DFT results

InBiSnTe4, 2D sheet
functional: PBE
average nearest-neighbour interatomic distance: 3.069 Å
thickness between the outermost atoms: 10.99 Å
lattice constant a: 4.412 Å
mean In-site bond distance (CN = 6): 3.080 Å

Sn4SiGeP8 [Pm, monoclinic]
functional: PET-OMAD-S (machine-learned potential)
wavenumber of the lowest-lying optical phonon at the Brillouin zone centre (negative if imaginary): -143.1 cm^-1

Ga3AlAs3Sb [P3m1]
functional: PBEsol
G_Hill: 33.21 GPa
E_VRH: 84.64 GPa
single-crystal elastic constant C11: 107.1 GPa
single-crystal elastic constant C12: 46.06 GPa
single-crystal elastic constant C13: 29.76 GPa
single-crystal elastic constant C33: 137.2 GPa

orthorhombic MgSiN2 [Pna21], on the lattice of MnSiN2
functional: HSE03
computed direct band gap: 5.861 eV
experiment: MgSiN2 (Pna21): smallest direct gap 6.35 eV (film, optical transmittance)

Ga3Al5N8 [P3m1], P3m1 order with 38% unlike pairs
functional: LDA
remark: doubtful: it includes the strain energy of another functional's geometry
E_rel (reference: P3m1 ordering, 25% unlike pairs): 0.272 meV/atom

Na3As (sodium arsenide) [P63/mmc, hexagonal]
functional: HSE06
computed direct band gap: 0.748 eV

Zr2O3S [Pmm2, orthorhombic], (001) in-plane biaxial strain of +1%
functional: PBE
lattice constant a: 3.996 Å
unit cell dimension b: 7.318 Å
c lattice constant: 7.002 Å
mass per unit volume: 4.258 g/cc
average nearest-neighbour interatomic distance: 2.109 Å
min. S–1NN distance: 2.582 Å

TiSi3O8 [C2/m, monoclinic], using the GeSi3O8 cell parameters
functional: r²SCAN
remark: doubtful
electron effective mass m*: 2.36 m_e

InGaZnO4 (IGZO) [R3m, rhombohedral], -4.5% [0001] uniaxial strain
functional: PET-OMAD-S (machine-learned potential)
volume: 11.5 A^3/atom

Sn2AuPd2Cu [P-3m1, trigonal], at 2.5 GPa
functional: PBE
volume: 17.3 A^3/atom

HfZrO4 (HZO) [Pc, monoclinic], -1.6% [001] uniaxial strain
functional: PBEsol
lattice constant a: 5.073 Å
unit cell dimension b: 5.061 Å
c lattice constant: 5.156 Å
mass per unit volume: 8.372 g/cc
average nearest-neighbour interatomic distance: 2.065 Å
min. O–1NN distance: 2.034 Å

InGaTe2 [I222], -1% biaxial strain in the (100) plane
functional: WC
strain energy: 0.915 meV/atom
average in-plane stress (tensile positive): -0.511 GPa

Cd10SSe9 [Cm, monoclinic], [010]–[100] shear strain: +3%
functional: PBEsol
computed electronic band gap: 0.44 eV

In2GaAlO4 [P-3m1]
functional: SevenNet-l3i5 (machine-learned potential)
volume: 12.8 A^3/atom

AgAuBr2 [P3m1]
functional: PBE+D3(BJ)
volume: 26.4 A^3/atom

Hg2CuTi-type AlCoCr2
functional: PBE
remark: doubtful
volume: 11.7 A^3/atom